Computed values

According to r²SCAN, tetragonal ordered Mg0.2Cd0.8O in I4/m has a volume of 12 Å³ per atom.
According to PET-MAD-S 1.6 (machine-learned potential), Mg6Si2NF in Fm-3m (-1.6% biaxial strain in the (111) plane) has a volume of 15 Å³ per atom.
In the lab, C24H12 (P21/c) at ambient pressure shows a volume of 9.92 Å³/atom (diffraction). According to r2SCAN+D3(BJ), C24H12 in P21/c (at 1 GPa) has a volume of 9 Å³ per atom.
According to GGA-PBEsol, monoclinic PdSnTeSe3 in P2_1 has a volume of 25 Å³ per atom.
At the rVV10 level, trigonal ordered Zr0.2Ti0.8Se2 in P-3m1 (external pressure of 3 GPa) shows a volume of 22 Å³ per atom.
Measurements on C6H7N3O3 (P21/c) find a volume of 9.46 Å³/atom (173 K, diffraction). At the PET-OMat-S+D3(BJ) (machine-learned potential) level, monoclinic C6H7N3O3 in P2_1/c shows a volume of 9 Å³ per atom.
At the GGA-PBEsol level, rhombohedral LaAlRu2O6 in R3 shows a volume of 11 Å³ per atom.
At the MACE-MPA-0 (machine-learned potential) level, Co6Mn5Fe in C2/m shows a volume of 11 Å³ per atom.
At the rMS-RPBEl level, tetragonal ordered Mo3Sn0.5Si0.5 in P4/mmm shows a volume of 16 Å³ per atom.
As measured, PbO (Pbcm) at ambient pressure has a volume of 19.30 Å³/atom (diffraction). At the r2SCAN+D3(BJ) level, massicot (PbO) (external pressure of 2 GPa) shows a volume of 18 Å³ per atom.
According to GGA-PBEsol, monoclinic Si2CO6 in C2 ((001) plane strained biaxially by +0.5%) has a volume of 10 Å³ per atom.
At the r2SCAN+rVV10 level, orthorhombic TiSi in Cmmm shows a volume of 14 Å³ per atom.
As measured, TaB2 (P6/mmm) has a volume of 8.98 Å³/atom (diffraction). According to PET-MAD-S 1.6 (machine-learned potential), AlB2-type TaB2 in P6/mmm has a volume of 9 Å³ per atom.
According to r2SCAN+D3(BJ), orthorhombic CH4N2Se in Pmc2_1 has a volume of 12 Å³ per atom.
According to GGA-PBEsol, Au5Ni4 in C2/m (spins alternating (010) planes) has a volume of 14 Å³ per atom.
At the rev-vdW-DF2 level, hexagonal NbMo3S2Se6 in P-6m2 shows a volume of 20 Å³ per atom.
According to r²SCAN, monoclinic Ru5Rh in C2/m ((001) plane strained biaxially by -1.2%) has a volume of 13 Å³ per atom.
According to PET-MAD-S 1.6 (machine-learned potential), rhombohedral SbInF6 in R-3 has a volume of 16 Å³ per atom.
According to PET-OMat-S (machine-learned potential), Zr2WTi2C5 in R3m (+1% uniaxial strain along [0001]) has a volume of 11 Å³ per atom.
At the PET-OMat-S (machine-learned potential) level, rhombohedral InGa3Sb3As in R3m (-3% uniaxial deformation along [11-20]) shows a volume of 29 Å³ per atom.
According to GGA-PBEsol, cubic Rh7Ag in Fm-3m ((001) plane strained biaxially by -1.2%) has a volume of 14 Å³ per atom.
At the GGA-PBEsol level, monoclinic TaNb3As2N2 in Cm (external pressure of 4.5 GPa) shows a volume of 14 Å³ per atom.
According to GFN1-xTB (tight binding), monoclinic B2PN in Pm has a volume of 12 Å³ per atom.
At the r²SCAN level, triclinic Sr2CaGa2P4 in P1 (+1% uniaxial deformation along [100]) shows a volume of 24 Å³ per atom.
According to rev-vdW-DF2, monoclinic SnSSe in Pm has a volume of 25 Å³ per atom.
At the r2SCAN+D3(BJ) level, trigonal TiMo3S2Se4Te2 in P3m1 shows a volume of 21 Å³ per atom.
At the HSE level, monoclinic TaNb2Mo2W6 in Cm ((100) plane strained biaxially by -3%) shows a volume of 16 Å³ per atom.
According to SevenNet-l3i5 (machine-learned potential), Cu4Fe3Ni in P-4m2 has a volume of 12 Å³ per atom.
At the LDA level, TiFe2Si3 in Cmmm shows a volume of 13 Å³ per atom.
At the GGA-PBEsol level, cubic HfTa in Pm-3m ((001) plane strained biaxially by -0.75%) shows a volume of 19 Å³ per atom.
According to GGA-PBEsol, Ca2Pb2SbPAs2 in P1 has a volume of 30 Å³ per atom.
According to SevenNet-l3i5 (machine-learned potential), Cu2PtAl3 in P4/mmm has a volume of 14 Å³ per atom.